Experimentally, GeSe (orthorhombic layered, Pnma) has a smallest direct gap of 1.21 eV (300 K, photoreflectance). hybrid DFT (HSE06) predicts that γ-GeSe has a calculated least direct gap of 1.20 eV.
hybrid DFT (HSE06) predicts that BeSb2Sr2 in Ibam has a calculated least direct gap of 1.20 eV.
hybrid DFT (HSE06) predicts that AgBi2KS4 in C2/m has a calculated least direct gap of 1.92 eV.
As measured, S2Sn (CdI2 type (C6), P-3m1) has a smallest direct gap of 2.88 eV (direct transition, optical absorption). hybrid DFT (HSE06) gives S2Sn in R-3m a calculated least direct gap of 2.19 eV.
hybrid DFT (HSE06) predicts that Ag2Al2Te3S in C2 has a calculated least direct gap of 2.16 eV.
hybrid DFT (HSE06) gives I-Cu2WS4 in I-42m a calculated least direct gap of 2.80 eV.
hybrid DFT (HSE06) gives H2Na2O in Pmmn a calculated least direct gap of 5.56 eV.
In experiments on PbS4Sb2 (zinckenite, P63), the density is 5.21 g/cm³ (natural mineral, specific gravity). In experiments on PbS4Sb2 (zinkenite, F5_6 orthorhombic, Pnma), the band gap is 1.13 eV (300 K, photoconductivity spectra). hybrid DFT (HSE06) gives PbS4Sb2 in R-3m a calculated least direct gap of 1.29 eV and a density of 5.15 g/cm³.
Measurements on NbSbO4 (Pna21) find a band gap of 3.12 eV (powder). hybrid DFT (HSE06) gives NbSbO4 in Pnna a calculated least direct gap of 3.75 eV.
hybrid DFT (HSE06) gives CsI2NaO6 in R3 a calculated least direct gap of 4.73 eV.
r2SCAN+rVV10 predicts that LiZnPS4 in I-4 has a calculated least direct gap of 3.45 eV.
hybrid DFT (HSE06) gives ordered CuI0.5Br0.5 in I-42d a calculated least direct gap of 2.46 eV.
hybrid DFT (HSE06) gives ScSbO4 in I41md a calculated least direct gap of 3.13 eV, a density of 5.42 g/cm³ and an energy above competing phases of 24 meV/atom.
hybrid DFT (HSE06) predicts that CsH3Mg in R-3m has a calculated least direct gap of 4.33 eV.
hybrid DFT (HSE06) gives InSeBr in Pmn21 a calculated least direct gap of 2.52 eV.
hybrid DFT (HSE06) predicts that inverse spinel In2MgO4 in Imma has a calculated least direct gap of 2.97 eV.
DFT (r2SCAN) gives AlLaO5Sr2 in Ima2 a calculated least direct gap of 4.56 eV.
hybrid DFT (HSE06) predicts that SrAl2Se4 in Cccm has a calculated least direct gap of 4.08 eV.
hybrid DFT (HSE06) gives NaO6VW in Cm a calculated least direct gap of 4.49 eV.
r2SCAN+D4 predicts that ICl in Aem2 has a calculated least direct gap of 1.78 eV.
hybrid DFT (HSE06) gives BiO2Tl in P2 a calculated least direct gap of 2.40 eV, a density of 8.69 g/cm³ and an energy above competing phases of 36 meV/atom.
When BaHfN2 (P4/nmm) is measured, the smallest direct gap is 2.18 eV (298 K, diffuse reflectance). DFT (r2SCAN) predicts that BaHfN2 in P6_3/mmc has a calculated least direct gap of 0.78 eV.
When ZrV2O7 (Pa-3) is measured, the optical gap is 2.05 eV (ceramic, 298 K, UV-vis absorption). DFT (r2SCAN) predicts that ZrV2O7 in R-3 has a calculated least direct gap of 2.98 eV.
In the lab, As2SnZn (I-42d) shows a band gap of 0.59 eV (single crystal) and a band gap of 0.75 eV. hybrid DFT (HSE06) predicts that chalcopyrite As2SnZn has a calculated least direct gap of 0.76 eV and a calculated band gap with spin-orbit coupling of 0.64 eV.